DFT results

| Compound | Symmetry | System | Theory | Remark | Computed E_gap [eV] | measured |
|---|---|---|---|---|---|---|
| half-Heusler TaRhSn | - | +3% biaxial strain parallel to (001) | PBE0 | - | 2.02 | - |
| Nb3Ni2 | I4/mmm | constrained to the Nb3Pd2 lattice | HSE06 hybrid DFT | - | 0.00 | - |
| ordered Zr0.75Ti0.25Se0.5Te1.5 | P2/m | +1% biaxial strain parallel to (001) | rVV10 | - | 0.00 | - |
| CdPbF6 | R-3 | - | HSE06 hybrid DFT | - | 3.75 | - |
| Mg3SSe2 | P3m1 | - | HSE06 hybrid DFT | - | 3.74 | - |
| ordered PbHgS0.5Te1.5 | R3m | - | DFT-LDA | - | 0.00 | - |
| selenium dioxide | Pmc2_1 | +3% strain applied along the [010] axis | DD-r²SCANH | - | 6.49 | - |
| ordered Hf0.5Zr0.5SSe | Cm | - | MN12-SX | - | 1.52 | - |
| ordered Sn0.5Ge0.5 | P-3m1 | +1.6% biaxial strain parallel to (0001) | SCAN | - | 0.00 | - |
| ordered In0.5Ga0.5N | R-3m | +1.6% biaxial strain parallel to (10-10) | DFT (PBEsol) | - | 0.49 | In0.5Ga0.5N (alloy, wurtzite, P63mc): band gap = 1.75 eV (film, 295 K, optical absorption) |
| TiV2MoO6 | R3 | (11-20) biaxial strain, ε∥ = +2.4%, ε⊥ = 0 | HSE06 hybrid DFT | doubtful | 0.81 | - |
| PdNi2Sn4 | R-3m | at 8 gigapascals | HSE12 | - | 0.00 | - |